First-principles data

Formula; Space group; Method; Remark; Calculated E_gap [eV]; expt.
BGGS (BaGa₂GeS₆); P1, no. 1; DD-RSH-CAM with spin-orbit coupling; -; 4.46; BaGa2GeS6 (trigonal, R3): band gap 3.26 eV
PdIn₃₁S₃₂; Cm, no. 8; r2SCAN; -; 0.64; -
W₄B₃; C2/m, no. 12; r2SCAN; -; 0.00; -
Co₂SbO₆; P3̄1m, no. 162; r2SCAN+rVV10; -; 0.00; -
MgGa2SnN4; I-4; r2SCAN; -; 1.62; -
CaCTeO5; Pbca; HSE06; -; 5.45; -
Zr₂₆SnO₅₄; R3̄m, no. 166; HSE06; -; 4.93; -
half-Heusler hafnium nickel stannide; F4̄3m, no. 216; HSE06; -; 0.46; band gap 0.49 eV (roughly, above 200 K, from the activation of conduction, on a single crystal)
jervisite (NaScSi₂O₆); -; HSE06; -; 7.08; -
Cs₈CaMg₃(SeO₄)₈·24H₂O; P1̄, no. 2; r2SCAN; -; 4.89; -
AgHg2AlSe4; I-4; HSE06; -; 0.92; -
Sm2As4O9; P-1; PBE0; 4f levels left out; 5.25; -